Compound & Symmetry & System & Functional & Remark & ω_max(Γ) [cm⁻¹] & experiment \\
\hline
CdLa2MnO6 (cadmium lanthanum manganese oxide) & R-3, rhombohedral & - & r2SCAN+rVV10 & without LO-TO splitting & 686 & - \\
MoGa2SbO8 & Cmmm, orthorhombic & - & PET-OMat-S (machine-learned potential) & not the ground state; without LO-TO splitting & 745 & - \\
Ag2In2S3Te & C2, monoclinic & - & PET-OMat-S (machine-learned potential) & without LO-TO splitting & 284 & - \\
wurtzite mercury telluride & - & - & r2SCAN meta-GGA & without LO-TO splitting & 134 & HgTe (zinc blende, F-43m): highest zone-centre phonon 116 cm⁻¹ (film, 1.5 K, resonant Raman scattering) \\
Mn2Co3Si (manganese cobalt silicide) & P-3m1, trigonal & - & MACE-MPA-0 (machine-learned potential) & without LO-TO splitting & 318 & - \\
C12H10N2Te2 & P1 & at 4.5 GPa & r2SCAN+D3(BJ) & without LO-TO splitting & 3169 & - \\
intermetallic Fe3Pd4 & R3, rhombohedral & - & EAM (force field) & without LO-TO splitting & 222 & - \\
intermetallic YZrPt2 & P4/mmm, tetragonal & - & DFT (PBEsol) & without LO-TO splitting & 214 & - \\
perovskite KUO3 & - & - & r2SCAN meta-GGA & doubtful; without LO-TO splitting & 442 & - \\
Y2OsNiGe4 & Amm2 & - & DFT (PBEsol) & without LO-TO splitting & 301 & - \\
Ba2Sr2SiGeS8 & Pm & - & PET-OMAD-S+D3(BJ) (machine-learned potential) & without LO-TO splitting & 535 & - \\
intermetallic Pt2Ga5 & R-3m, rhombohedral & - & PET-OMAD-S (machine-learned potential) & without LO-TO splitting & 257 & - \\
Fe2NiB3 (iron nickel boride) & R32, rhombohedral & - & DFT (PBEsol) & without LO-TO splitting & 616 & - \\
intermetallic NbW3Co8 & P-4m2, tetragonal & - & SevenNet-l3i5 (machine-learned potential) & without LO-TO splitting & 362 & - \\
PbHg2ZnTe4 & I-4 & - & DFT (PBEsol) & without LO-TO splitting & 165 & - \\
intermetallic Nb2W7 & P-3m1, trigonal & - & PET-OMat-S (machine-learned potential) & without LO-TO splitting & 241 & - \\
NaRuFeP2 (sodium ruthenium iron phosphide) & I-4m2, tetragonal & - & PET-OMat-S (machine-learned potential) & without LO-TO splitting & 413 & - \\
intermetallic Ag3In4 & C2/m, monoclinic & - & SevenNet-0 (machine-learned potential) & without LO-TO splitting & 149 & - \\
Co2Ni9As & P4/mmm & - & PET-OMat-S (machine-learned potential) & without LO-TO splitting & 272 & - \\
strontium orthosilicate & I4/mmm, tetragonal & - & MACE-MPA-0+D3(BJ) (machine-learned potential) & without LO-TO splitting & 604 & - \\
Ru8GaGe2 (ruthenium gallium germanide) & Immm, orthorhombic & - & PET-OMat-S (machine-learned potential) & without LO-TO splitting & 255 & - \\
intermetallic Ta3W2Mo & Cmmm, orthorhombic & - & EAM (force field) & without LO-TO splitting & 220 & - \\
γ-lithium phosphate & - & +2% biaxial strain parallel to (010) & r2SCAN meta-GGA & without LO-TO splitting & 1141 & unstrained Li3PO4 (Pnma): highest zone-centre phonon 1153 cm⁻¹ (powder, infrared absorption) \\
SbO2IF8 & P2_1/c, monoclinic & - & r2SCAN+D3(BJ) & without LO-TO splitting & 843 & - \\